hexagonal C2Nb4PS (space group No. 187), neutral S-site vacancy, 32-atom supercell at +2.4% (0001) epitaxial strain by PBEsol -> D(E) averaged from about 0.4 eV below to about 0.4 eV above EF 0.402 states/eV per atom
hexagonal Se2Ta (space group No. 194) by LDA (remark: doubtful) -> D(E) averaged from about 0.4 eV below to about 0.4 eV above EF 0.650 states/eV per atom
rhombohedral Pt3SeTe5 (space group No. 146), neutral Te-site vacancy (site 2 of 3), 36-atom supercell by PBE -> D(E) averaged from about 0.4 eV below to about 0.4 eV above EF 0.406 states/eV per atom
monoclinic NaSn2 (space group No. 12), Ge atom occupying a Sn lattice site (site 2 of 5), 1/16 substitution by PBEsol -> D(E) averaged from about 0.4 eV below to about 0.4 eV above EF 0.188 states/eV per atom
trigonal S3SeWZr (space group No. 156) by TPSS -> D(E) averaged from about 0.4 eV below to about 0.4 eV above EF 0.253 states/eV per atom
cubic Au (space group No. 225) by PBE -> D(E) averaged from about 0.4 eV below to about 0.4 eV above EF 0.332 states/eV per atom, polycrystalline shear modulus in the Voigt-Reuss-Hill approximation 18.78 GPa, E_Hill 53.90 GPa, elastic stiffness coefficient c11 154.1 GPa, elastic stiffness coefficient c12 131.6 GPa, elastic stiffness coefficient c44 26.41 GPa; vs experiment: shear modulus = 27 GPa (approximate value), Young's modulus = 78 GPa (isotropic), C11 = 192.3 GPa (single crystal, 300 K, adiabatic), C12 = 157 GPa (single crystal, 298 K, adiabatic), C44 = 42 GPa (fcc, 298 K)
Cu2Sb-type AlGeMn (space group No. 129) by r2SCAN -> D(E) averaged from about 0.4 eV below to about 0.4 eV above EF 0.357 states/eV per atom, spin polarization P close to the Fermi level 31.00 %, maximum site-projected spin moment 2.593 μB; vs experiment: ordered moment = 1.4 μB (powder, for Mn, neutron diffraction)
famatinite Cu3SbS4 (space group I-42m), Ge substituting for Sb, 1 in 4 by PBEsol -> D(E) averaged from about 0.4 eV below to about 0.4 eV above EF 0.329 states/eV per atom
trigonal Cu2Pt (space group No. 164), Au atom occupying a Pt lattice site, 1/9 substitution by PBE (remark: doubtful: the average over energy may be far from the value at the Fermi level itself, and can even change the other way) -> D(E) averaged from about 0.4 eV below to about 0.4 eV above EF 0.401 states/eV per atom
orthorhombic BCoNi (space group No. 69), -2.4% biaxial strain in the (100) plane, {001} in the parent tetragonal cell by PBEsol -> D(E) averaged from about 0.4 eV below to about 0.4 eV above EF 0.867 states/eV per atom, spin polarization P close to the Fermi level -18.05 %, maximum site-projected spin moment 0.547 μB
trigonal CaSb2Zn2 (space group No. 164), As atom occupying a Sb lattice site, 1/12 substitution by vdW-DF-cx -> D(E) averaged from about 0.4 eV below to about 0.4 eV above EF 0.037 states/eV per atom
rhombohedral CGeSiSn (space group No. 160), neutral interstitial Ge, 28-atom supercell by TPSS -> D(E) averaged from about 0.4 eV below to about 0.4 eV above EF 0.120 states/eV per atom